PbBPO5 (P3121), at 1.5 GPa
functional: HSE06
volumetric strain: -1.482 %

rock-salt InN (Fm-3m)
functional: TM
cell volume per atom: 12.6 A^3/atom
lab value: InN (P63mc): volume = 15.39 Å³/atom (diffraction)

AsB3N2 (P3m1, trigonal)
functional: rSCAN
cell volume per atom: 8.3 A^3/atom

Sc4GaC2Sb (P-6m2)
functional: PET-OMat-S (machine-learned potential)
remark: without LO-TO splitting
ω_max(Γ): 525 cm^-1

Ag2Co2In3Sb3 (P3m1, trigonal), at p = 8 GPa
functional: r2SCAN
unit-cell parameter a: 4.107 Å
c-axis lattice parameter: 13.39 Å
D_calc: 8.860 g/cm^3
average nearest-neighbor distance ⟨d_NN⟩: 2.605 Å
minimum first-shell distance around Ag: 2.602 Å
longest Ag–X distance (X = first-shell neighbor): 3.158 Å

Co3Ge2Ni3Si2 (Cm, monoclinic)
functional: LDA
DOS near E_F (about ±0.2 eV): 0.765 states/eV per atom

MoSi2V2 (P4/mbm, tetragonal)
functional: HSE06
calculated E_gap: 0.00 eV

Mn4Fe2GeSi (P-4m2), -1.2% biaxial strain in the (001) plane
functional: PBEsol
remark: doubtful
calculated E_gap: 0.00 eV

Au3Ni4Si (P4/mmm, tetragonal), at p = 9 GPa
functional: GAM
cell volume per atom: 12.9 A^3/atom

BiC2Pb3Y8 (Amm2, orthorhombic), +1.6% (001) biaxial strain
functional: HSE12s
DOS near E_F (about ±0.4 eV): 0.392 states/eV per atom

AsC3Ti4 (R-3m, rhombohedral)
functional: PBEsol
enthalpy of formation: -0.92 eV/atom

Ni2YZn (Pmma, orthorhombic)
functional: LDA
remark: doubtful: it includes the strain energy of another functional's geometry
enthalpy of formation: -0.41 eV/atom

ordered NaSe0.5S0.5 (P6_3mc, hexagonal)
functional: PBEsol
cell volume per atom: 23.1 A^3/atom

CaLa3Se4 (Cmmm)
functional: WC
DOS near E_F (about ±0.2 eV): 0.500 states/eV per atom

Cs2MnO4Rb (Imm2, orthorhombic), moments aligned ↑↑↓
functional: TASK
largest on-site spin moment: 1.929 μ_B

CSe2 (P4_2/mnm, tetragonal), at p = 2 GPa
functional: rVV10
cell volume per atom: 25.2 A^3/atom